Calculated properties

At the GW (G0W0 from PBE) level, galena (PbS) [Fm-3m] shows a calculated Eg^dir of 0.774 eV. When it is measured, the smallest direct gap is 0.41 eV (rocksalt, 300 K, direct).
At the MACE-MPA-0 (machine-learned potential) level, monoclinic LaLuTa2O8 [C2] (-2.4% biaxial strain in the (100) plane) shows a ΔE vs. the undeformed cell of 12.57 meV atom⁻¹ and an avg. in-plane stress (+ = tension) of -6.827 GPa.
At the PET-OMat-S (machine-learned potential) level, tetragonal Ba2TiSnO6 [P4/mmm] (-0.5% biaxial strain in the (001) plane) shows a cell volume per atom of 14 Å^3/atom.
At the DFT-PBEsol level, rock-salt LiBr shows a cell volume per atom of 20 Å^3/atom. In experiments on it, the volume is 20.81 Å³/atom (diffraction).
According to DFT-PBEsol, a two-dimensional structure of ScAsSe2Te has a cell length a of 3.881 Å, a mean distance to the closest neighbouring atom of 2.707 Å and a geometric thickness (center to center of the outermost atoms) of 6.388 Å.
At the revPBE level, cubic CaLaTa2O6 [Fm-3m] shows a ΔHf of -2.6 eV per atom.
According to DFT-PBE, hexagonal HfMn6Sn6 [P6/mmm] (+1.5% uniaxial strain along [0001]) has a density of states within about 0.4 eV of the Fermi energy of 0.528 states/eV per atom, a DOS spin polarization near EF of -3.39 % and a maximum site-projected spin moment of 2.309 Bohr magnetons. Measurements on unstrained HfMn6Sn6 (P6/mmm) find an ordered moment of 2.18 μB (powder, for Mn, 2 K, neutron diffraction).
At the revPBE level, monoclinic ordered PtNiGe0.5Si1.5 [Pm] (+1.6% biaxial strain in the (001) plane) shows a calculated band gap Eg of 0.0 eV.
According to rVV10, half-Heusler NbCoSb [F-43m] has a lowest ω_opt(Γ) (< 0 if imaginary) of 181.2 cm-1.
According to PW91, orthorhombic Ta2O5 [Pmm2] (+1.2% biaxial strain in the (001) plane) has a calculated Eg^dir of 2.538 eV. Experimentally, unstrained Ta2O5 (Amm2) has a band gap of 4.0 eV (powder, diffuse reflectance).
At the GW (G0W0 from PBE) level, rhombohedral ordered Ga0.5Al1.5O3 [R-3] (+2% biaxial strain in the (0001) plane) shows a calculated Eg^dir of 6.975 eV. Experimentally, Ga0.5Al1.5O3 (alloy, R-3c) has a band gap of 7.88 eV (film, XPS energy-loss onset).
According to DFT-PBE, tetragonal Ba2RuSnO6 [P4/mmm] (remark: not the ground state) has a total magnetic moment per atom of 0.2 μB/atom.
At the PET-OMat-S (machine-learned potential) level, trigonal Ga3As2Sb [P3m1] shows a compression modulus of 52 GPa.
At the PBEsol+U level, SnSiO4 [Cmmm] shows a calculated band gap Eg of 2.1 eV.
At the r2SCAN+D3(BJ) level, hexagonal WNbS2Te2 [P-6m2] shows a density of states within about 0.2 eV of the Fermi energy of 0.651 states/eV per atom.
According to DFT-PBE, hexagonal Na2AuAgZn2 [P-6m2] has a density of states within about 0.2 eV of the Fermi energy of 0.322 states/eV per atom.
At the DFT-PBEsol level, tetragonal NbRu (+1.2% uniaxial strain along [110]) shows a mean transverse normal strain of -0.462 %.
At the DFT-PBEsol level, rhombohedral NaBiS2 [R-3m] (+2% uniaxial strain along [11-20]) shows a cell volume per atom of 24 Å^3/atom.
At the DFT-PBE level, β-GaN shows a calculated Eg^dir of 1.777 eV. In experiments on GaN (F-43m), the band gap is 3.23 eV (zincblende, direct, modulated photoreflectance).
According to HSE06@PBE, Sr2HfSnO6 [P4/m] (on the lattice of Sr2HfPbO6) has a calculated band gap Eg of 4.4 eV.
According to PET-OMAD-S (machine-learned potential), tetragonal Ta3WSi4C8 [I-4m2] (remark: without LO-TO splitting) has a highest Γ-point phonon frequency of 749 cm-1.
According to DFT-PBEsol, rock-salt TiC [Fm-3m] has a compression modulus of 267 GPa. When it is measured, the bulk modulus is 242 GPa (cubic, polycrystal, 293 K).
At the DFT (LDA) level, h-BN [P63/mmc] (started as P63/mmc) shows a cell volume per atom of 9 Å^3/atom. Measurements on BN (P63/mmc) find a volume of 9.04 Å³/atom (diffraction).
According to DFT-PBEsol, IrAl2 [P4/mmm] (+0.5% uniaxial strain along [110]) (remark: without LO-TO splitting) has a highest Γ-point phonon frequency of 381 cm-1.